DFT results

When WVO$_4$ [Pmn2$_1$] is calculated with DFT-PBE, the formation energy is -2.1 eV/atom.
When R8 Ge (at 2.5 GPa) is calculated with PET-MAD-S 1.6 (machine-learned potential), the V/N is 20 Å³ per atom. Measurements on Ge (Fd-3m) at ambient pressure find a volume of 22.63 Å³/atom (298 K, diffraction).
When CoAl [Pm$\bar{3}$m] (keeping the RuAl lattice) is calculated with LAK (remark: doubtful), the spin polarization near the Fermi level is -36.87 %.
We ran DFT-r2SCAN on SnSi$_2$ [I$\bar{4}$m2] (-1.6% (110) biaxial strain) and found that its lowest optical phonon frequency at Γ (imaginary shown as negative) is 67.40 cm^-1.